| Crystal | Symmetry | System | Theory | Remark | Calculated band gap [eV] | measured |
|---|---|---|---|---|---|---|
| tetragonal Li₂CdSnS₄ | I4̄2m, #121 | (001) biaxial strain, ε = +3% | RS-DDH | - | 3.16 | unstrained Li2CdSnS4 (orthorhombic, Pmn21): band gap = 3.26 eV |
| rhombohedral gallium(II) telluride | R3̄m, #166 | +1.5% [112̄0] uniaxial strain, lateral dimensions fixed | rVV10 | - | 0.00 | unstrained GaTe (layered, C2/m): band gap = 1.66 eV (300 K) |
| rhombohedral CoNi₃ | R3̄m, #166 | - | HISS | - | 0.00 | - |
| Sn2S3Te | Pm | - | r²SCAN | - | 0.15 | - |
| rhombohedral europium(III) oxychloride | R3̄m, #166 | - | GGA-PBEsol | - | 0.00 | - |
| monoclinic Hg₂Zn₂Se₃Te | Cm, #8 | (001) biaxial strain, ε = +2.4% | HSE | - | 0.62 | - |
| tetragonal YNi₂Al | P4/mmm, #123 | - | HSEsol+SOC | - | 0.00 | - |
| tetragonal MgCdCu | P4/nmm, #129 | cell parameters taken from MgAgCu | HISS+SOC | - | 0.00 | - |
| In2SnTe | I-42d | - | TPSSh | - | 0.22 | - |
| orthorhombic Y₃TaO₇ | Cmcm, #63 | - | r²SCAN | - | 4.07 | - |
| cubic MgSeO | P2₁3, #198 | - | r²SCAN | - | 1.76 | - |
| trigonal Ca₃SrNb₂O₉ | P3̄m1, #164 | - | DD-RSH-CAM | - | 6.00 | - |
| cinnabar-type mercury(II) oxide | - | - | r²SCAN+rVV10 | - | 1.39 | HgO (Pnma): band gap = 2.21 eV (300 K) |
| orthorhombic In₄GaBP₆ | C222, #21 | - | GW (G0W0 from r²SCAN) | - | 1.36 | - |
| cubic Cr₃Ge | Pm3̄m, #221 | - | HSE | - | 0.00 | Cr3Ge (A15, Pm-3n): band gap = 0 eV (a metal, no gap) |
| Cu3AsS4 | I-42m | - | BEEF-vdW | - | 0.00 | band gap = 1.2 eV |
| rhombohedral potassium nitrate | R3m, #160 | - | optB86b-vdW | doubtful: it relaxed to a cell whose proportions differ from the given one's by over 8% | 2.96 | - |
| palmierite-type Ba₃Nb₂O₈ | - | - | GW (G0W0 from HSE06) | - | 6.51 | - |
| rhombohedral Ru₂Rh | R32, #155 | - | HSE | - | 0.00 | - |
| cubic perovskite CsHgF₃ | Pm3̄m, #221 | (111) biaxial strain, ε = -3.6% | HSE06@PBE | - | 2.52 | - |
| tetragonal ordered Mg₀.₂₅Zn₀.₇₅S | P4̄m2, #115 | - | GGA-PBEsol | - | 2.30 | Mg0.25Zn0.75S (alloy, P63mc): band gap = 3.95 eV (film, 300 K, optical transmission) |
| tetragonal Ti₄RhPd | P4/mmm, #123 | (001) in-plane biaxial strain of -3%, no out-of-plane cell relaxation | SCAN | - | 0.00 | - |
| trigonal Zn₆SeO₅ | P31m, #157 | - | mBJ | - | 2.62 | - |
| monoclinic ordered Al₀.₅Ga₀.₅S | Cm, #8 | - | DD-PBE0 | - | 2.83 | - |